Simulation summary

Crystal	Symmetry	Case	Theory	Remark	Result	expt.
Ta4AlSi	I422	-	PBEsol	-	lowest optical phonon at the zone centre (negative if imaginary) 98.27 cm⁻¹; resistivity from phonons at 300 K (in the basal plane) 56.65 μΩ cm; resistivity from phonons at 300 K (along c) 25.42 μΩ cm; electron-phonon coupling constant λ 0.526; electrons' mean free path at 300 K 3.481 nm	-
TiAl2	Cmmm	-	PBEsol	without LO-TO splitting	highest zone-center phonon 357 cm⁻¹	-
CdZn2S2Se	R3m	-	BEEF-vdW	-	formation energy -0.7 eV per atom	-
Ga2AlBAs4	R3m	-	r2SCAN	without LO-TO splitting	highest zone-center phonon 639 cm⁻¹	-
Sr2CaTe3	P-3m1	-	HSE06	-	formation energy -1.9 eV per atom	-
Sc2GaN3	I4/mmm	P = 9 GPa	GLLB-SC	-	theoretical smallest direct gap 1.895 eV	-
SrCaMgS3	C2/c	-	CAM-B3LYP	-	theoretical smallest direct gap 6.896 eV; shear modulus (Hill average) 37.77 GPa; Young's modulus (Hill average) 93.78 GPa; Poisson's ratio (Hill average) 0.241; longitudinal speed of sound in a polycrystal 6.091 km/s; transverse speed of sound in a polycrystal 3.555 km/s	-
LiAuCl2	I-42d	-	PBEsol	-	hole mass (harmonic mean over directions) 2.003 m_e	-
In3NAs2	P3m1	+1% biaxial strain in the (10-10) plane	optB88-vdW	-	density of states within about 0.2 eV of the Fermi level 0.136 states/eV per atom	-
cubic manganese hexafluorozirconate	-	(001) in-plane biaxial strain of -0.5%	HSE06	-	theoretical band gap 5.6 eV	-
Heusler Co2MnGa	Fm-3m	uniaxial strain ∥ [111]: +3%	MS-PBEl	-	density of states within about 0.2 eV of the Fermi level 0.603 states/eV per atom; mean Fermi velocity 2.258 10⁵ m/s; spin polarisation near the Fermi level 50.86 %; largest spin moment on one atom 2.840 μB; energy relative to the unstrained cell 10.42 meV/atom; uniaxial stress, positive in tension 9.687 GPa	unstrained Co2MnGa (L21, Fm-3m): ordered moment = 3 μB (for Mn)
TaWN2	P-6	-	LDA	-	theoretical band gap 0.0 eV	-
HfNb2N	P4/nmm	+3% biaxial strain in the (001) plane, other dimensions held	PBEsol	without LO-TO splitting	highest zone-center phonon 539 cm⁻¹	-
zinc-blende aluminum arsenide	F-43m	(001) in-plane biaxial strain of -1.5%	LDA	-	theoretical smallest direct gap 2.036 eV	unstrained AlAs (F-43m): smallest direct gap = 3.02 eV
CsBaP	P4/nmm	-	HLE16	-	electron effective mass 1.16 electron masses	-
Si5C	Imm2	P = 4.5 GPa	PBEsol	doubtful	phonon-limited resistivity at 300 K 57 μΩ cm	-
barium peroxide	Cmcm	-	HSE06	-	theoretical smallest direct gap 4.484 eV	-
TiInSeS	R3m	-	HSE06	-	theoretical band gap 0.0 eV	-
Cd2Ge2AsP3	C2	+2% strain along [100], no Poisson relaxation	PBEsol	-	lowest optical phonon at the zone centre (negative if imaginary) 56.45 cm⁻¹	-
Y4ZrScZn6	C2/m	-	r2SCAN	-	mean distance from the Sc site to its 8 nearest neighbours 3.045 Å	-
rock-salt titanium monocarbide	-	uniaxial strain ∥ [001]: -0.75%	HSE06	-	density of states within about 0.2 eV of the Fermi level 0.096 states/eV per atom; energy relative to the unstrained cell 0.850 meV/atom; uniaxial stress, positive in tension -3.815 GPa	-
Au4Ca4BiSb3	P-43m	-	PBEsol	-	formation energy -0.8 eV per atom	-
Sn2Ge3SeTe4	R3m	(11-20) in-plane biaxial strain of -1.6%	rev-vdW-DF2	-	energy relative to the unstrained cell 3.648 meV/atom; mean in-plane stress, positive in tension -1.282 GPa	-
Hf2TaSe4Te2	P3m1	uniaxial strain ∥ [1-100]: -0.5%	vdW-DF-cx	-	density of states within about 0.2 eV of the Fermi level 0.379 states/eV per atom	-
HfPt2Zn	P4/mmm	-	r2SCAN+SOC	-	theoretical band gap 0.0 eV	-
Mg4SnGeO8	F-43m	-	MS1	-	hole mass (harmonic mean over directions) 0.874 m_e	-
Mo2WB6	R-3m	-	PET-OMat-S (machine-learned potential)	-	volume 9 Å³ per atom	-
MgTaNi2	P4/mmm	-	r2SCAN	-	volume 15 Å³ per atom	-
Mg2CoZn2Cu	C2/m	-	HSE06	-	formation energy 0.0 eV per atom	-
strontium peroxide	Cmcm	-	LDA	-	volume 16 Å³ per atom	SrO2 (I4/mmm): volume = 13.76 Å³/atom (diffraction)
HfTi2GeO8	Pmmm	-	PBEsol	without LO-TO splitting	highest zone-center phonon 848 cm⁻¹	-
TiNb5	Cmmm	P = 7.5 GPa	r2SCAN+SOC	-	theoretical band gap 0.0 eV	-